## ordered In<sub>0.75</sub>Ga<sub>0.25</sub>As [Amm2, No. 38]
r2SCAN-L results
remark: doubtful: the gap is so narrow that the bands may be crossed or inverted
calculated energy band gap: 0.04 eV
measured: In0.75Ga0.25As (alloy, F-43m): band gap = 0.57 eV (12 K, band-to-band photoluminescence peak)

## ordered BeZn<sub>0.5</sub>Cd<sub>0.5</sub>Se<sub>2</sub> [Pm, No. 6]
B3LYP results
calculated energy band gap: 3.18 eV

## Al2B3N5 [R3m], -1.5% biaxial strain in the (0001) plane
r2SCAN+D3(BJ) results
calculated energy band gap: 3.13 eV

## Ca<sub>2</sub>InPt [P4/mmm, No. 123]
rev-vdW-DF2 results
calculated energy band gap: 0.00 eV

## chalcopyrite GaP<sub>0.5</sub>As<sub>0.5</sub>
evGW0@PBEsol results
calculated energy band gap: 2.02 eV
measured: GaP0.5As0.5 (alloy, F-43m): band gap = 2.0 eV (300 K)

## CuAlTe2 [P-4m2]
N12-SX results
calculated energy band gap: 1.71 eV
measured: CuAlTe2 (I-42d): band gap = 2.06 eV

## Mg2ZnO3 [Immm]
GW (G0W0@r2SCAN) results
calculated energy band gap: 5.37 eV

## C<sub>4</sub>GeHfZr<sub>2</sub> [P3m1, No. 156]
DFT-HSE06 results
calculated energy band gap: 1.38 eV

## tetragonal zircon bismuth orthovanadate [I4<sub>1</sub>/amd, No. 141], +1.5% [001] uniaxial strain
DFT-HSE06 results
calculated energy band gap: 3.71 eV

## Pb<sub>5</sub>Se<sub>6</sub>Zn [C2/m, No. 12]
DFT-PBEsol results
calculated energy band gap: 0.57 eV

## CdKRbTe<sub>2</sub> [I-4m2, No. 119]
DFT-HSE06 results
calculated energy band gap: 1.31 eV

## AuGaTe<sub>2</sub> [P1, No. 1], biaxial ε<sub>∥</sub> = -1%, (001) plane
M08-SO results
calculated energy band gap: 2.52 eV

## O<sub>4</sub>Sc<sub>2</sub>Zn [R3m, No. 160], at 8 GPa
DFT-PBEsol results
calculated energy band gap: 2.73 eV

## ZrS2 [P63mc], +2% uniaxial strain along [11-20]
DFT (LDA) results
calculated energy band gap: 0.99 eV
measured: unstrained ZrS2 (1T, P-3m1): band gap = 1.68 eV

## Ga<sub>2</sub>ZnZr [P4/mmm, No. 123], at 1.5 GPa
HISS results
calculated energy band gap: 0.00 eV

## ilmenite-type lithium metaniobate [R-3, No. 148], biaxial ε<sub>∥</sub> = +1%, (11-20) plane
DFT-HSE06 results
calculated energy band gap: 5.58 eV
measured: unstrained LiNbO3 (R3c): optical gap = 3.8 eV (optical absorption)

## AgScO2 [P63/mmc]
evGW0@PBEsol results
calculated energy band gap: 3.76 eV
measured: AgScO2 (R-3m): optical gap = 3.8 eV (powder, diffuse reflectance)

## ordered In<sub>0.25</sub>Ga<sub>0.25</sub>Al<sub>0.5</sub>N [Cm, No. 8]
DD-r2SCANH results
calculated energy band gap: 3.53 eV

## GePtV [P2<sub>1</sub>/m, No. 11]
r2SCAN+SOC results
calculated energy band gap: 0.00 eV

## Ge<sub>2</sub>Ir<sub>2</sub>LaMg [P-3m1, No. 164]
DFT-PBEsol results
calculated energy band gap: 0.00 eV

## Ni<sub>2</sub>Si<sub>2</sub>V [I4/mmm, No. 139], using the TaNi<sub>2</sub>Si<sub>2</sub> cell parameters
HSE12s results
calculated energy band gap: 0.00 eV

## Cu<sub>3</sub>KP<sub>2</sub>Rb<sub>2</sub> [R-3m, No. 166]
DFT-HSE06 results
calculated energy band gap: 2.09 eV

## Mg2Sr [I41/amd]
r2SCAN+SOC results
calculated energy band gap: 0.00 eV

## CsGeSbBr6 [P312]
r2SCAN0 results
calculated energy band gap: 4.35 eV

## Ge<sub>2</sub>Mg<sub>3</sub>PtSi<sub>3</sub> [P-62m, No. 189]
DFT-PBEsol results
calculated energy band gap: 0.00 eV

## C<sub>3</sub>Ir<sub>2</sub>NPt<sub>2</sub>Sr<sub>4</sub> [Fmmm, No. 69]
DFT-r2SCAN results
calculated energy band gap: 0.00 eV

## C5P4 [R3c], at 0.5 GPa
B3LYP results
calculated energy band gap: 3.72 eV

## Fe<sub>2</sub>Gd [F-43m, No. 216]
DFT-r2SCAN results
calculated energy band gap: 0.00 eV

## barium disulfide [Immm, No. 71], biaxial ε<sub>∥</sub> = +1.2%, (010) plane
DD-PBE0 results
calculated energy band gap: 2.53 eV
measured: BaS2 (C2/c): band gap = 2.72 eV (nanostructure, diffuse reflectance)

## SrCaNBr [R-3m]
DFT-HSE06 results
calculated energy band gap: 3.26 eV

## Sr3Ga3Ge2SbO14 [P321], +3% biaxial strain in the (0001) plane
r2SCAN+D3(BJ) results
calculated energy band gap: 3.74 eV

## As<sub>2</sub>Be<sub>2</sub>Ca [P-3m1, No. 164]
DFT-HSE06 results
calculated energy band gap: 1.30 eV